First-principles data

The (10-11) surface plane of tin triphosphide (SnP3) (R-3m, #166) (d_slab = 16.3 Å) was studied in PET-OMat-S (machine-learned potential), where its surface energy σ equals 0.28 J m-2.
The point defect Ta_Ca in CaCu5 (P6/mmm, #191) (doped with 16.7% tantalum) was studied in r2SCAN, where its cell length a equals 4.991 Å, its lattice parameter c equals 4.022 Å, its average nearest-neighbor distance at the 18-coordinate dopant site equals 3.019 Å and its atomic volume change ΔΩ/Ω0 equals -2.325 %.
Within LDA, the (001) cubic niobium carbide surface (d_slab = 9.0 Å) (remark: doubtful: it includes the strain energy of another functional's geometry) is found to have a surface energy σ of 1.85 J m-2. As measured, NbC (Fm-3m) has a mean surface energy of 2.35 J/m².
Within PBE, Mg substituting for In in zinc-blende InAs (F-43m) (6.25% Mg) is found to have a cell length a of 6.162 Å, an average nearest-neighbor distance at the 4-coordinate dopant site of 2.624 Å and an atomic volume change ΔΩ/Ω0 of -0.546 %.
The (001) surface of NiAl5 (P2/m) (19.7 Å film) was studied in LDA (remark: doubtful: the cells may differ in a second way, such as a distortion that only some of them made, so their differences needn't come from the stated change), where its work function φ equals 4.05 eV.
the (001) TaFeP surface (Pnma, #62) (d_slab = 10.3 Å) was studied in PBEsol (remark: doubtful), where its mean nearest-neighbour distance equals 2.337 Å, its vertical distance between the film's topmost and bottommost nuclei equals 9.076 Å and its shortest interatomic distance d_min equals 2.203 Å.
Within PW91, a (110) film of TaNbC2 (about 11 Å thick ({100} on the underlying cubic axes), with Hf for the outermost Nb) is found to have a work function φ of 3.20 eV.
Within RPBE, the (0001) surface plane of sodium (Na) (P6_3/mmc, #194) (d_slab = 6.2 Å) is found to have a work function φ of 2.86 eV. In the lab, Na (Im-3m) shows a work function of 2.75 eV.